## CdSbP [#160]
DFT-HSE06 results
volume: 23.6 Å³/atom

## Hg₂SnGeAs₂P₂ [#81], periodic 2/2 multilayer
SG4 results
volume: 24.9 Å³/atom

## chalcopyrite CuAlS2 [I-42d]
DFT-r2SCAN results
volume: 18.3 Å³/atom
observed: volume 18.38 Å³/atom (diffraction)

## Ti₄V [#87]
DFT-PBEsol results
volume: 15.8 Å³/atom

## wurtzite InAs [P63mc]
r²SCAN0 results
volume: 27.8 Å³/atom
observed: InAs (F-43m): volume 27.79 Å³/atom (diffraction)

## Sc2Rh4Ni2BC [P4/mmm], 2 + 2 superlattice
SevenNet-0 (machine-learned potential) results
volume: 13.4 Å³/atom

## Hf₃Zr₃GeBi₂ [#143], periodic 2/2 multilayer
DFT-r2SCAN results
volume: 22.4 Å³/atom

## WIr₂Pt₂ [#85], periodic 2/2 multilayer
DFT-r2SCAN results
volume: 14.9 Å³/atom

## Hf2Al [Cmcm]
DFT-r2SCAN results
volume: 19.9 Å³/atom

## Y2Co3RuGe4 [P-4m2]
PET-OMat-S (machine-learned potential) results
volume: 16.5 Å³/atom

## CoNiIr₄Si₄ [#164], periodic 2/2 multilayer
DFT-HSE06 results
volume: 13.2 Å³/atom

## CoSi [Pmmn]
DFT-PBEsol results
volume: 10.9 Å³/atom

## CoFeAl4 [P4/mmm]
DFT-PBEsol results
volume: 12.5 Å³/atom

## AgPO₂ [#6]
r²SCAN+D3(BJ) results
volume: 15.0 Å³/atom

## Pt₄CoNi [#123], periodic 1/1 multilayer
DFT-r2SCAN results
volume: 13.9 Å³/atom

## TaNbWAl [#99], periodic 3/3 multilayer
PET-MAD-S 1.6 (machine-learned potential) results
volume: 16.8 Å³/atom

## Ru2NiPt8Au [Pmm2], 2 + 2 superlattice
PET-OMat-S (machine-learned potential) results
volume: 15.2 Å³/atom

## Sc₂RuCu [#225]
PET-OMat-S (machine-learned potential) results
volume: 16.8 Å³/atom

## CoNiSi₂ [#4]
PET-OMat-S (machine-learned potential) results
volume: 11.1 Å³/atom

## hexagonal WC [P-6m2]
DFT-PBEsol results
volume: 10.3 Å³/atom
observed: volume 10.32 Å³/atom (diffraction)

## ZrTaCo [#69]
DFT-PBEsol results
volume: 16.1 Å³/atom

## ScNi4Au [F-43m]
SevenNet-0 (machine-learned potential) results
volume: 13.2 Å³/atom

## CoGe₂ [#140]
DFT-r2SCAN results
volume: 13.7 Å³/atom

## Cr₆CoRh [#115], periodic 2/2 multilayer
DFT-PBEsol results
volume: 11.4 Å³/atom